monoclinic Cu₂SiS₃ was studied in r²SCAN, where its cell volume per atom equals 17 A^3/atom. Gd2HfO5 (Cmcm) was studied in r²SCAN, where its cell volume per atom equals 16 A^3/atom. BiSiAsO₆ (P312, No. 149) was studied in r²SCAN, where its cell volume per atom equals 11 A^3/atom. Within r²SCAN, Sc₃TiC₂ (R3̄m, No. 166) is found to have a mass per unit volume of 3.48 g/cm^3, an energy relative to the most stable decomposition products of 55 meV atom⁻¹, an atomization energy per atom of 5.92 eV/atom and a N(EF) of 0.46 per eV per atom. Li₇Sr₈Mg₃Ga₈Al₁₄N₃₁ (P1, No. 1) was studied in HSE, where its computed VBM–CBM gap equals 3.5 eV. The (0001) face of ZnV₃O₆ (R3, No. 146) was studied in r²SCAN, where its adsorption energy of intact H₂O (r²SCAN) equals -0.86 eV. Within r²SCAN, Zn2Ge3O8 (C2/c) is found to have a magnetization M of 0.0 μ_B/atom. Ba₂CeN₂ (C2/m, No. 12) was studied in r2SCAN+rVV10, where its magnetization M equals 0.0 μ_B/atom. A neutral N vacancy in Mn3TiN4 (P4/mmm) was studied in r²SCAN, where its change in total supercell magnetisation on introducing a vacancy equals 0.65 μ_B. Ba₄Hf₃O₈(O₂)₂ (C2/m, No. 12) was studied in HSE, where its computed smallest direct band-gap energy Eg,dir equals 4.71 eV. Li₂CaTiO₄ (Pnma, No. 62) was studied in r²SCAN, where its bulk modulus B0 equals 66 GPa. The (111) face of Na₃Ba₄AgTe₄F₄ (P4̄2m, No. 111) was studied in r2SCAN+rVV10, where its surface energy equals 0.6 J/m². The (001) face of Cr₂Ti₂N₅ (C2/m, No. 12) was studied in r²SCAN, where its surface energy equals 1.3 J/m². Ni3Al2Ge (P-3m1) was studied in r²SCAN, where its cell volume per atom equals 12 A^3/atom. Within r2SCAN+rVV10, CaMgCl4 (P2/m) is found to have a ΔEf of -2.5 eV/atom. TeO3 (Pnma) was studied in the study of doping limits (r2SCAN, against HSE06's band edges), where its lowest Fermi level attainable by p-type doping, referenced to the VBM equals 1.12 eV and its EC − EF at the n-type doping limit equals -2.03 eV. Within r²SCAN, Ti9Si5Te2 (P21/c) is found to have a G-modulus of 80 GPa and a Young's modulus of 198 GPa. NbCoAl (Pnma, No. 62) was studied in r²SCAN, where its bulk modulus B0 equals 175 GPa. BaTiN₂ (P4/nmm, No. 129) was studied in r²SCAN, where its G-modulus equals 49.3 GPa and its Young's modulus equals 129 GPa. Within HSE, Cu₂HgSnTe₃S (Cm, No. 8) is found to have a computed smallest direct band-gap energy Eg,dir of 0.43 eV and a computed band gap with SOC of 0.23 eV. Hf₁₅Ti₄C₁₆As₄ (P3̄m1, No. 164) (element: As) was studied in r²SCAN, where its mean screening shift of the As 3d5/2 core level equals -0.25 eV. KTi₃Sb₄Te (P6/mmm, No. 191) was studied in r2SCAN+rVV10, where its magnetization M equals 0.0 μ_B/atom. The (111) surface of Mo3Zn2N (P4132) was studied in r²SCAN, where its surface energy equals 2.3 J/m². Within r²SCAN, LaPtAl (Pnma, No. 62) is found to have a ΔEf of -1.1 eV/atom. Within the study of adsorption in HSE06+D4 (starting from r2SCAN+rVV10's structures), the (101̄1) face of Zr₆SiBr₁₂ (R3̄, No. 148) is found to have an energy of adsorption of hydrogen from D4-corrected HSE06 of -0.61 eV. Na₂BiCu₄O₈ (Ibam, No. 72) was studied in r²SCAN, where its ΔEf equals -1.0 eV/atom. Within an estimate of Ce³⁺'s light (PBEsol ΔSCF and a learned potential's force constants, scaled to measurement), LaYB₂O₆ (P1̄, No. 2) (site: Y) is found to have an estimated Ce³⁺ 5d→4f emission energy of 3.30 eV. Within the study of doping limits (r2SCAN+rVV10, against HSE06's band edges), IrAsTe (P2₁3, No. 198) is found to have a lowest Fermi level attainable by p-type doping, referenced to the VBM of 0.23 eV, an EC − EF at the n-type doping limit of 0.04 eV and a lower of the two doping limits, each measured into the gap from its band edge of 0.04 eV. Y₂Hf₅O₁₃ (P1, No. 1) was studied in HSE, where its computed VBM–CBM gap equals 6.1 eV. Within r²SCAN, TaCo₄Al₃ (I4/mmm, No. 139) is found to have a bulk modulus B0 of 197 GPa. The (212) surface of MgZrAl2 (P4/mmm) was studied in r²SCAN, where its work function Φ equals 3.9 eV. Cs₂Pd₉Pt₄Rh₂Te₃₀ (P3̄1m, No. 162) was studied in r²SCAN, where its computed VBM–CBM gap equals 0.0 eV.